## tetragonal RuAl (ruthenium monoaluminide) [P4mm], on the lattice of AgAl
AM05 results
remark: doubtful: a control may not isolate what it is meant to, or may not be quite as described
density of states within about 0.2 eV of the Fermi level: 0.812 states/eV per atom

## orthorhombic Tl3NaBr4 [Cmmm]
AM05 results
remark: doubtful: it includes the strain energy of another functional's geometry
formation energy: -1.02 eV per atom

## trigonal ordered TiS1.5Te0.5 [P3m1]
AM05+SOC results
density of states within about 0.2 eV of the Fermi level: 0.382 states/eV per atom

## tetragonal Cu4Si [I4/m], +0.75% uniaxial strain along [001]
PBEsol results
remark: without LO-TO splitting
highest zone-center phonon: 279 cm⁻¹

## tetragonal Pd2LaMgSi [I-4m2]
MACE-MPA-0 (machine-learned potential) results
lowest optical phonon at the zone centre (negative if imaginary): 66.56 cm⁻¹

## monoclinic In3AlLa2Te6 [Cm]
vdW-DF3-opt1 results
remark: doubtful: it includes the strain energy of another functional's geometry
formation energy: -0.73 eV per atom

## hexagonal GaY2Al3N6 [P-6m2]
LDA results
electron effective mass: 0.21 electron masses

## monoclinic HfSn2GeN4 [Cm], +1% uniaxial strain along [010]
PBEsol results
energy relative to the unstrained cell: 0.793 meV/atom
uniaxial stress, positive in tension: 1.669 GPa

## orthorhombic CuSb2 [Pnnm]
AM05 results
volume: 22.5 Å³ per atom

## ScTiAl6 [P-6m2]
PBEsol results
volume: 16.2 Å³ per atom

## RbSnAlF6 [P1]
WC results
remark: doubtful: it includes the strain energy of another functional's geometry
formation energy: -2.96 eV per atom

## orthorhombic CuSiO3 (copper(II) metasilicate) [Pmma], +3% uniaxial strain along [010]
HSE06+D3(BJ) results
remark: not the ground state
theoretical band gap: 3.86 eV
expt.: unstrained CuSiO3 (dehydrated dioptase, R-3): band gap = 3.52 eV (powder, 300 K, UV-VIS reflectance)

## trigonal CuAg2Pt3 [P-3m1], +1% uniaxial strain along [11-20]
HSE06 results
volume: 15.3 Å³ per atom

## monoclinic CdPb3S4 [C2/m]
r2SCAN results
formation energy: -0.69 eV per atom

## 4H-zinc monosulfide [P63mc], +2.4% uniaxial strain along [11-20]
vdW-DF3-opt2 results
theoretical smallest direct gap: 1.893 eV
expt.: unstrained ZnS (4H, P63mc): band gap = 3.85 eV

## orthorhombic AlZnCuTi [Pmmm]
HSE06 results
remark: doubtful: it relaxed to a cell whose proportions differ from the given one's by over 8%; without LO-TO splitting
highest zone-center phonon: 380 cm⁻¹

## TaMo7 [P4/mmm]
SCAN+rVV10 results
remark: doubtful
density of states within about 0.2 eV of the Fermi level: 0.476 states/eV per atom

## tetragonal V3S2 [I4/mmm]
PBEsol+DMFT results
largest lasting moment of a d shell in the paramagnet: 0.200 μB
largest instantaneous moment of a d shell: 1.872 μB
mass enhancement of the quasiparticles: 1.295

## CoPtCu2 [C2/m]
PBEsol+DMFT results
largest lasting moment of a d shell in the paramagnet: 1.417 μB
largest instantaneous moment of a d shell: 1.835 μB
mass enhancement of the quasiparticles: 4.138

## GeSi4C4Sn [I-4]
PET-OMat-S+D3(BJ) (machine-learned potential) results
formation energy: 0.12 eV per atom

## pyrite palladium diselenide, at 4 GPa
PET-OMAD-S (machine-learned potential) results
volume: 18.6 Å³ per atom
expt.: PdSe2 (Pbca) at ambient pressure: volume = 21.20 Å³/atom (diffraction)

## monoclinic Al3V2 [C2/m], -1% uniaxial strain along [001]
PET-OMAD-S (machine-learned potential) results
volume: 14.2 Å³ per atom

## ScNbW4 [F-43m], on the lattice of ScZrW4
r2SCAN results
density of states within about 0.2 eV of the Fermi level: 0.359 states/eV per atom
Drude plasma energy (mean over directions): 4.322 eV
resistivity times mean free path, ρλ (mean over directions): 17.65 10⁻¹⁶ Ω m²

## rhombohedral Ru3NbSi4 [R3]
SevenNet-l3i5 (machine-learned potential) results
elastic constant C44: 51.16 GPa
Poisson's ratio (Hill average): 0.331
longitudinal speed of sound in a polycrystal: 5.591 km/s
transverse speed of sound in a polycrystal: 2.810 km/s
elastic Debye temperature: 388.1 K

## orthorhombic MoP (molybdenum monophosphide) [Pnma]
r2SCAN results
density of states within about 0.2 eV of the Fermi level: 0.464 states/eV per atom
shear modulus (Hill average): 120.0 GPa
Young's modulus (Hill average): 300.6 GPa
energy relative to the WC type structure: 99.08 meV/atom
Poisson's ratio (Hill average): 0.252
longitudinal speed of sound in a polycrystal: 7.069 km/s

## tetragonal PbSn2Si [I-42d]
PBEsol results
volume: 31.9 Å³ per atom

## Nb2Pt [I4/mcm], at 6 GPa
HSE06 results
theoretical band gap: 0.00 eV
expt.: Nb2Pt (P42/mnm) at ambient pressure: band gap = 0 eV (a metal, no gap)

## cubic ordered Mg0.75Hg0.25Te [P-43m], at 8 GPa
PBEsol+D3 results
lowest optical phonon at the zone centre (negative if imaginary): -40.43 cm⁻¹

## orthorhombic Al5Cu [Pmmm]
EAM (force field) results
lowest optical phonon at the zone centre (negative if imaginary): 81.06 cm⁻¹

## trigonal AlGaIn2P4 [P3m1]
PBEsol0 results
theoretical smallest direct gap: 2.133 eV

## Nb2N2SO [P-1]
HSE06 results
formation energy: -1.26 eV per atom

## trigonal SnNbS2Se2 [P-3m1], +2.4% biaxial strain in the (0001) plane, other dimensions held
r²SCAN+D3(BJ) results
lowest optical phonon at the zone centre (negative if imaginary): 26.37 cm⁻¹